Task: estimate the r2SCAN result for NaZn2AlSe4 (Ama2) (remark: doubtful: it includes the strain energy of another functional's geometry).
Answer: E_f -0.93 eV/atom

Task: estimate the PBE result for eta-Nb3Ni2Si.
Answer: E_f -0.40 eV/atom

Task: estimate the PET-OMat-S (machine-learned potential) result for In2Ga3Al3As8 (P3m1).
Answer: E_f -0.34 eV/atom

Q: What does PBEsol give for SrCaCu2O4 (I4/mmm)?
A: The E_f is -1.83 eV/atom.

Task: estimate the LDA result for C5H10F6N2O4Se2 (P21/c).
Answer: E_f -0.70 eV/atom

Task: estimate the N12 result for Ti3SnN (Cmcm).
Answer: E_f -1.05 eV/atom

Q: What does LDA give for ordered P2Te1.5S1.5 (Cm) (remark: doubtful: it includes the strain energy of another functional's geometry)?
A: The E_f is -0.04 eV/atom.

Task: estimate the PBEsol result for GdMnRuPb2 (I-4m2).
Answer: E_f 0.12 eV/atom

Task: estimate the PBEsol result for Mg2AgCl5 (Cmcm).
Answer: E_f -1.47 eV/atom

Q: What does r2SCAN give for As2Sb2Se3Te3 (Pm)?
A: The E_f is 0.05 eV/atom.

Q: What does HSE06 give for Ir2CoAl3 (P4/mmm) (remark: doubtful: it includes the strain energy of another functional's geometry)?
A: The E_f is -1.01 eV/atom.

Q: What does BEEF-vdW give for Sc4TiMnCu6 (P-3m1) (remark: doubtful: it includes the strain energy of another functional's geometry)?
A: The E_f is -0.13 eV/atom.

Q: What does mBEEF give for Pb2Ge3C (P3m1) (remark: doubtful: it includes the strain energy of another functional's geometry)?
A: The E_f is 0.56 eV/atom.

Task: estimate the PBEsol result for LaZnAl2Ge (I4mm).
Answer: E_f -0.48 eV/atom

Q: What does MACE-MPA-0 (machine-learned potential) give for Cd2Hg3S4Se (Imm2)?
A: The E_f is -0.34 eV/atom.

Q: What does RPA@r²SCAN give for CaAl2Sb (P4/mmm)?
A: The E_f is -0.25 eV/atom.

Q: What does TPSS give for TiCuAl2 (P4/mmm)?
A: The E_f is -0.34 eV/atom.

Q: What does r2SCAN give for Hg6ZnCd5Se4Te8 (Fmm2)?
A: The E_f is -0.42 eV/atom.

Experimentally, K2SnBr6 (P21/c) has a formation enthalpy of -1214 kJ/mol (at 298 K, by solution calorimetry).
Q: What does r2SCAN give for cubic K2SnBr6 (Fm-3m)?
A: The E_f is -1.47 eV/atom.

Q: What does PBEsol give for Pt2PdMn3 (P3m1) (remark: not the ground state)?
A: The E_f is 0.06 eV/atom.

Q: What does PBEsol give for AuCu5 (P-62m)?
A: The E_f is 0.00 eV/atom.

Q: What does PBEsol give for Cd4STe3 (R3m)?
A: The E_f is -0.40 eV/atom.

Q: What does revTPSS give for FeCo2Al3 (I4/mmm) (remark: doubtful: it includes the strain energy of another functional's geometry)?
A: The E_f is -0.53 eV/atom.

Q: What does r2SCAN give for Li2SnGeTe4 (Cm) (remark: doubtful: it relaxed to a cell whose proportions differ from the given one's by over 8%)?
A: The E_f is -0.52 eV/atom.